First-principles data

- F5 H3 Sr1 (#1): DFT-r2SCAN formation energy from the elements -2.5 eV/atom
- Ga1 Ni5 Pd1 Te2 (#107): DFT-PBEsol formation energy from the elements -0.3 eV/atom
- K2 O3 Ti1 (#63): DFT-HSE06 calculated minimum direct band gap 5.28 eV, ρ_calc 3.02 g/cm^3, energy relative to the most stable decomposition products -33 meV per atom; vs experiment: density = 3.1 g/cm³ (orthorhombic, 298 K)
- Br1 Ge1 I1 (#62): DFT-r2SCAN formation energy from the elements -0.4 eV/atom
- Ag5 Yb1 (#186): DFT-r2SCAN ρ_calc 10.05 g/cm^3, energy relative to the most stable decomposition products 11 meV per atom, cohesive energy E_c 2.89 eV/atom, DOS(E_F) 0.53 per eV per atom
- Sr5Mg6Hg4P10 (C2/m): DFT-r2SCAN V/N 24 Å³/atom
- AuScO2 (R-3m): DFT-r2SCAN magnetic moment per atom 0.0 μB/atom
- NaCl-type SnAs: isotropic Eliashberg theory in r²SCAN T_c obtained from the isotropic Eliashberg equations with the r²SCAN functional 1.6 K; vs experiment: superconducting temperature = 3.65 K
- Si1 Tc1 Zr1 (#189): PBEsol, Reuss's bound at 300 K Reuss lower bound on the bulk modulus at T = 300 K from GGA-PBEsol 200 GPa
- ordered Ba₀.₅Sr₀.₅Al₄ (#123): DFT-r2SCAN magnetic moment per atom 0.0 μB/atom
- ordered BiOI₀.₅Cl₀.₅ (#99): DFT-HSE06 calculated E_gap 2.3 eV; vs experiment: BiOI0.5Cl0.5 (alloy, P4/nmm): band gap = 1.86 eV (optical absorption edge)
- Bi1 Cs2 Ga1 H2 (#44): derived from G₀W₀@r²SCAN (with r²SCAN's spin-orbit coupling added) calculated abs(E_g(G0W0+SOC) − 1.7 eV) 0.30 eV
- Lu4Nb3O12(AsO4) (P1): DFT-r2SCAN magnetic moment per atom 0.0 μB/atom
- NaBaC8 (P3m1): r²SCAN+rVV10 formation energy from the elements 0.0 eV/atom
- AcNi2Sb2 (P4/nmm), element: Ni: r²SCAN, with a core hole mean E_B(Ni 2p3/2) with the core hole included 852.22 eV, site-to-site spread in Ni 2p3/2 binding energy (max − min) 0.45 eV
- YInAl2 (P4/mmm): DFT-r2SCAN formation energy from the elements -0.4 eV/atom